First-principles data

Q: What does optB86b-vdW give for As4ClNaO6 [P6/mmm]?
A: The volume is 17 Å³ per atom.

Q: What does r²SCAN give for sodium lanthanum sulfide (NaLaS2) [I41/amd]?
A: The volume is 26 Å³ per atom.

Q: What does r²SCAN+rVV10 give for F8PbSn [Cmmm]?
A: The volume is 13 Å³ per atom.

Q: What does r²SCAN give for Rh3PbGe2 [P21/c]?
A: The volume is 17 Å³ per atom.

Q: What does r²SCAN give for AlEuHSi [P3m1]?
A: The volume is 18 Å³ per atom.

Task: estimate the GGA-PBE result for NbSSe [P63/mmc].
Answer: volume 25 Å³ per atom

Q: What does r²SCAN give for cesium hydroxide (CsOH) [Pnma]?
A: The volume is 19 Å³ per atom.

Task: estimate the r²SCAN+rVV10 result for KLi3O2 [P-3m1].
Answer: volume 10 Å³ per atom

Q: What does r²SCAN give for GdRhSi3 [I4mm]?
A: The volume is 17 Å³ per atom.

Q: What does r²SCAN give for CaMg2N2 [P-3m1]?
A: The volume is 13 Å³ per atom.

Task: estimate the r²SCAN result for CuGa3Lu [I4mm].
Answer: volume 17 Å³ per atom

Q: What does r²SCAN give for GeNb5Sn3 [P63/mcm]?
A: The volume is 19 Å³ per atom.

Task: estimate the r²SCAN+rVV10 result for Bi2Pd2Pt7Te6 [Cm].
Answer: volume 23 Å³ per atom

Task: estimate the r²SCAN+rVV10 result for CsIr2Si2 [I4/mmm].
Answer: volume 24 Å³ per atom

Task: estimate the GGA-PBEsol result for AlO3Tm [P63/mmc].
Answer: volume 11 Å³ per atom

Task: estimate the r²SCAN result for AgAuBe68 [P3].
Answer: volume 8 Å³ per atom

Task: estimate the r²SCAN result for NdNi2Sr [R3m].
Answer: volume 27 Å³ per atom

Q: What does r²SCAN give for B2LaRh3 [C2/m]?
A: The volume is 14 Å³ per atom.
Experiment gives B2LaRh3 (P6/mmm) a volume of 13.63 Å³/atom (diffraction).

Q: What does r²SCAN+rVV10 give for Ag6Te4Tl [I4/mmm]?
A: The volume is 26 Å³ per atom.

Q: What does r²SCAN+rVV10 give for HfI6In2 [P21/c]?
A: The volume is 39 Å³ per atom.

Task: estimate the r²SCAN+rVV10 result for BiIPt [P-3m1].
Answer: volume 29 Å³ per atom

Task: estimate the GGA-PBEsol result for zircon-type neodymium vanadate.
Answer: volume 14 Å³ per atom
Experimentally, it has a volume of 14.39 Å³/atom (diffraction).

Q: What does GGA-PBE give for AsCsIr2P [I4mm]?
A: The volume is 24 Å³ per atom.

Task: estimate the r²SCAN result for AlGeNb2Sb2 [Amm2].
Answer: volume 21 Å³ per atom

Q: What does r²SCAN give for Al4GdRhSi2 [P4/mmm]?
A: The volume is 18 Å³ per atom.

Q: What does r²SCAN give for PdAuZnGa [P4/nmm]?
A: The volume is 15 Å³ per atom.

Task: estimate the r²SCAN result for SbZr [P213].
Answer: volume 23 Å³ per atom

Task: estimate the r²SCAN result for B8Nb7S8Ti [P3m1].
Answer: volume 14 Å³ per atom

Task: estimate the r²SCAN result for AsCuMg [Pnma].
Answer: volume 16 Å³ per atom
In the lab, AsCuMg (P4/nmm) shows a volume of 16.31 Å³/atom (diffraction).

Task: estimate the r²SCAN+rVV10 result for alpha-cadmium chromate.
Answer: volume 14 Å³ per atom
When CdCrO4 (Cmcm) is measured, the volume is 14.29 Å³/atom (diffraction).

Task: estimate the r²SCAN result for BCl2Ti2 [R-3m].
Answer: volume 17 Å³ per atom

Q: What does GGA-PBEsol give for CuLaSi [P63/mmc]?
A: The volume is 21 Å³ per atom.
Experiment gives it a volume of 21.41 Å³/atom (diffraction).